PBEsol gives intermetallic Ca3MgPd2Cd4 in P4/mbm an atomic volume of 22 Å³/atom.

r2SCAN gives ScCuSi in P63mc an atomic volume of 16 Å³/atom.

HSE06 gives AcMgGeH in P-6m2 an atomic volume of 20 Å³/atom.

r2SCAN+rVV10 gives damiaoite (PtIn2) an atomic volume of 22 Å³/atom. When it is measured, the volume is 21.48 Å³/atom (diffraction).

r2SCAN predicts that the rubidium sodium tantalum oxide RbNaTa2O6 in Pmm2 has an atomic volume of 13 Å³/atom.

r2SCAN gives the strontium rhodium phosphide SrRh2P2 in I4/mmm an atomic volume of 18 Å³/atom.

r2SCAN+rVV10 predicts that the yttrium rhodium silicide YRh3Si2 in Imma has an atomic volume of 16 Å³/atom.

r2SCAN predicts that SbIO6 in R-3 has an atomic volume of 12 Å³/atom.

r2SCAN+rVV10 gives the mercury uranium oxide HgUO4 in R-3m an atomic volume of 13 Å³/atom.

r2SCAN+rVV10 predicts that SrCaAl4As4 in P-3m1 has an atomic volume of 24 Å³/atom.

LDA predicts that beta-ZnMoO4 has an atomic volume of 10 Å³/atom. Experimentally, ZnMoO4 (P-1) has a volume of 14.27 Å³/atom (diffraction).

r2SCAN+rVV10 predicts that the sodium tungsten oxide NaW3O9 in Pmmm has an atomic volume of 13 Å³/atom.